Simulation summary

In the lab, CaNi2Si (P63/mmc) shows a volume of 17.16 Å³/atom (diffraction).
Task: estimate the r2SCAN result for calcium nickel silicide (CaNi₂Si) (P6₃/mmc).
Answer: volume per atom 16.7 Å^3/atom

Q: What does r2SCAN+rVV10 give for BaSrI4 (P-6)?
A: The calculated density is 5.17 g/cm³, the formation energy ΔEcp relative to the most competing phases is 8 meV per atom and the cohesive energy (E_coh) is 3.68 eV/atom.

Q: What does PBEsol give for CCoMnSiSm (C2/m)?
A: The compression modulus is 174 GPa.

Q: What does r2SCAN+rVV10 give for sodium calcium chloride (NaCaCl₃) (Imm2)?
A: The volume per atom is 26.4 Å^3/atom.